DFT results

crystal	symmetry	system	experiment	functional	remark	result
Cr3NiO6	R3	-	-	r2SCAN+U	-	atomic volume 9.6 A^3/atom
Ti3Mo13	Amm2	(120) surface	-	DFT (r2SCAN)	-	surface energy σ 3.15 J/m^2
Ru2SbV	Fm-3m	-	-	DFT (r2SCAN)	-	atomic volume 15.1 A^3/atom
rock-salt TiC	Fm-3m	-	shear modulus 186 GPa (face centered cubic), Young's modulus 470 GPa (fcc)	DFT (r2SCAN)	-	G-modulus 193 GPa; Young's modulus of elasticity 466 GPa
TiCr2GaC2	P63/mmc	double counting: fixed, bands: r2scan, kelvin: 600	-	r2SCAN+DMFT at 600 K with a fixed double counting, paramagnetic	-	theoretical paramagnetic-phase band gap from dynamical mean-field theory 0.0 eV; maximum single-axis long-lived local moment of the paramagnetic phase from DMFT 0.81 μB; highest DMFT-calculated instantaneous local moment along the quantization axis 2.08 μB
H2Ni2O	Cmm2	-	-	r2SCAN+rVV10	the magnetic order is undecided	largest local moment 1.04 μB; magnetisation μ_0M 0.44 T; unsigned degree of spin polarisation at E_F 74 %; energy gain of the FM state over the most stable alternative spin configuration 0.0 meV per magnetic atom
AlMn4SnTaW	R3m	-	-	r2SCAN+rVV10	-	formation enthalpy -0.06 eV atom⁻¹
C3SnSr2	P-1	-	-	r2SCAN+rVV10	-	largest local moment 0.27 μB; magnetisation μ_0M 0.00 T; unsigned degree of spin polarisation at E_F 0.00 %; energy gain of the FM state over the most stable alternative spin configuration -7 meV per magnetic atom
Ba4O12Ta3Ti	P4/mmm	-	-	DFT (r2SCAN)	-	G-modulus 106 GPa; Young's modulus of elasticity 264 GPa
Ba2Sm2Mn2Fe2O11	P-42m	-	-	DFT (r2SCAN)	4f moments left out	largest local moment 3.55 μB; magnetisation μ_0M 0.00 T; energy gain of the FM state over the most stable alternative spin configuration -165.9 meV per magnetic atom
Al2Ga3N5	P-6m2	-	-	DFT (r2SCAN)	-	atomic volume 12.0 A^3/atom
Bi4As2S3	C2/m	-	-	r2SCAN+rVV10	-	atomic volume 27.4 A^3/atom
GeMn2Ni2Si	Pmc21	double counting: fixed, kelvin: 600	-	r2SCAN+DMFT at 600 K with a fixed double counting	-	magnetic-ion share of the DMFT DOS at the gap edge where that share is smaller (0 if gapless or if a wide band sets the gap) 0.00 %
Fe2MgTi4	I4/mmm	-	-	DFT (r2SCAN)	-	mass per unit volume 4.88 g/cc; E_hull (compound itself excluded from the hull) 204 meV/atom; cohesive energy per atom 4.18 eV atom⁻¹; total density of states (TDOS) at E_F 0.91 per eV per atom
Ga2Mn2O5	P63/mmc	-	-	r2SCAN+U	-	atomic volume 11.5 A^3/atom
CaN2SnZn	Pnma	-	-	DFT (r2SCAN)	-	mass per unit volume 5.58 g/cc; E_hull (compound itself excluded from the hull) 91 meV/atom; cohesive energy per atom 3.70 eV atom⁻¹
MnO4Ti	I41md	-	-	r2SCAN+U	-	largest local moment 2.56 μB; magnetisation μ_0M 0.00 T; energy gain of the FM state over the most stable alternative spin configuration -6 meV per magnetic atom
Ni2In2O5	P-1	-	-	r2SCAN+U	-	formation enthalpy -1.56 eV atom⁻¹
Cd3Te2Se	Imm2	-	-	r2SCAN+rVV10	-	formation enthalpy -0.58 eV atom⁻¹
Co2CuFeO5	P21/m	-	-	r2SCAN+U	-	largest local moment 3.98 μB; magnetisation μ_0M 0.00 T; energy gain of the FM state over the most stable alternative spin configuration -153 meV per magnetic atom
AsMnRb	P4/nmm	-	-	hybrid DFT (HSE06)	-	theoretical smallest valence-to-conduction band separation at the same k-point 1.71 eV
orthorhombic B2Os	Pmmn	-	Young's modulus 410 GPa (polycrystal, nanoindentation)	DFT (r2SCAN)	-	G-modulus 180.1 GPa; Young's modulus of elasticity 456 GPa
F7Sr2Y	P1	-	-	DFT (r2SCAN)	-	formation enthalpy -4.36 eV atom⁻¹
GeN3Ti4(10-10) surface	P63/mmc	-	-	DFT (r2SCAN)	-	surface energy σ 1.76 J/m^2